Calculated properties

MACE-MPA-0 (machine-learned potential) predicts that CdLa2MnO6 (R-3) has a volume per atom of 13.3 Å³ per atom.
Experimentally, unstrained NbPt3 (P21/m) has a volume of 15.35 Å³/atom (diffraction). DFT (PBEsol) gives NbPt3 (Pm-3m) ([001] axis strained uniaxially by -0.75%) a volume per atom of 15.4 Å³ per atom.
hybrid DFT (HSE06) gives Mg2Co2Sn (P4/mbm) (remark: doubtful: it relaxed to a cell whose proportions differ from the given one's by over 8%) a total magnetic moment per atom of 0.75 μB/atom.
DFT (PBEsol) predicts that Cs2CaCu2S4 (C2/m) has a near-Fermi-level density of states (DOS, window half-width ≈ 0.2 eV) of 0.758 states/eV per atom, an arithmetic mean of the Voigt and Reuss shear moduli of 17.74 GPa, a Hill-averaged Young's modulus of 44.76 GPa, a Poisson's ratio (Voigt–Reuss–Hill average) of 0.262, a polycrystalline longitudinal sound velocity of 3.607 km/s and a transverse wave speed cT in a polycrystalline solid of 2.050 km/s.
DFT (r2SCAN) gives L12 TiPd3 (biaxially strained by -2.4% in the (111) plane) a strain-induced change in total energy of 23.01 meV atom⁻¹ and a mean in-plane normal stress in the tension-positive convention of -11.08 GPa.
DFT (LDA) gives AgHgInTe3 (Cm) a volume per atom of 32.2 Å³ per atom.
PET-OMat-S (machine-learned potential) predicts that AgVS2 (R3m) has a ΔEf of -0.51 eV per atom.
DFT (PBEsol) gives RuCo2CuAl4 (I4/mmm) (biaxially strained by +1.5% in the (001) plane) a near-Fermi-level density of states (DOS, window half-width ≈ 0.2 eV) of 0.485 states/eV per atom, a strain-induced change in total energy of 3.620 meV atom⁻¹ and a mean in-plane normal stress in the tension-positive convention of 2.843 GPa.
DFT (r2SCAN) gives Cu9Hg2Ge (P4/mmm) (using the Cu9Zn2Ge cell parameters) an incompressibility of 222 GPa.
DFT (r2SCAN) gives Sn3CuNi2 (R-3c) (using the Sn3CuAg2 cell parameters) an elastic tensor component C33 of 60.16 GPa, an elastic tensor component C44 of 27.87 GPa, a Poisson's ratio (Voigt–Reuss–Hill average) of 0.172, a polycrystalline longitudinal sound velocity of 2.970 km/s, a transverse wave speed cT in a polycrystalline solid of 1.870 km/s and a ΘD (elastic) of 219.9 K.
hybrid DFT (HSE06) predicts that CrPt9Ag2 (P4/mmm) (ferromagnetic configuration) (remark: doubtful: it includes the strain energy of another functional's geometry) has a ΔEf of -0.12 eV per atom.
PET-OMAD-S+D3(BJ) (machine-learned potential) gives GaSc2N3 (Cmcm) (biaxially strained by +3% in the (100) plane) a volume per atom of 12.5 Å³ per atom.
DFT (PBEsol) predicts that Fe5BGe2 (I4/mcm) has a volume per atom of 10.9 Å³ per atom.
optPBE-vdW gives Sc2PSe (Pmmn) (biaxially strained by +1.5% in the (001) plane) a calculated Eg of 0.00 eV.
DFT (PBEsol) gives IrAg2CuAl4 (P3m1) (+1% biaxial strain in the (0001) plane) a volume per atom of 15.8 Å³ per atom.
HSE12s gives Ir2Ni (P-3m1) (biaxially strained by +0.75% in the (11-20) plane) a near-Fermi-level density of states (DOS, window half-width ≈ 0.2 eV) of 0.682 states/eV per atom, a mean Fermi velocity ⟨vF⟩ of 6.460 10⁵ m/s, a strain-induced change in total energy of 3.268 meV atom⁻¹ and a mean in-plane normal stress in the tension-positive convention of 5.239 GPa.